First-principles data

When Hf₄CS [#62] is calculated with r²SCAN, the magnetic moment per atom is 0.00 μB/atom. When a solid solution of 5 mol% MoS₂ in WS₂, Ta-doped at a level of 10^20.6 cm⁻³, grown under hydrogen (10^−4 bar, 1100 °C, anion share 0.7) and thermally annealed at 675 °C is calculated with VASP (PBEsol) (remark: hydrogen from H2 or its compound with the anion, whichever gives it the lower chemical potential), the log10 of the hole concentration in cm⁻³ is 20.60, the acceptor binding energy is 0.109 eV and the dopant chemical potential relative to saturation is -0.305 eV. When BaTh3Cu2Ge4 [R-3m] is calculated with r²SCAN, the average volume per atom is 25.4 Å³/atom. When ScFeSi [Pnma] (no spin) is calculated with r²SCAN, the density ρ is 4.93 g/cm³, the cohesive energy per atom is 4.97 eV atom⁻¹ and the density of states at the Fermi energy is 1.146 per eV per atom. When Cs₂CaBr₄ [#139] is calculated with r2SCAN+rVV10, the self-trapping energy EST of a hole is 0.92 eV, the hole polaron level above the VBM is 2.49 eV and the hole polaron hopping barrier is 0.19 eV. We ran r2SCAN+rVV10 on tetragonal AgInSe₂ and found that its average volume per atom is 27.6 Å³/atom. As measured, it has a volume of 27.00 Å³/atom (diffraction). When NdPO₄ [#21] is calculated with r²SCAN, the density ρ is 4.56 g/cm³ and the energy above the convex hull of competing phases is 49 meV per atom. Measurements on NdPO4 (monazite, P21/c) find a density of 5.43 g/cm³ (natural mineral, calculated from cell). We ran r²SCAN on Li₂CaO₂ [#62] and found that its high-frequency dielectric constant ε∞ (r2SCAN) is 3.31. We ran r²SCAN on Cs₂Ba₂Te₃ [#199] and found that its calculated Eg^dir is 2.38 eV. When HfO2: monoclinic HfO2 with 2 N and 1 O added, structure e17d9c is calculated with r²SCAN, the ΔE vs. initial structure is -0.90 eV. We ran r²SCAN on RbYO₂ [#166] and found that its average volume per atom is 17.1 Å³/atom. We ran r²SCAN on Bi2Hg5Si4F36 [P-3] and found that its formation enthalpy is -2.47 eV atom⁻¹.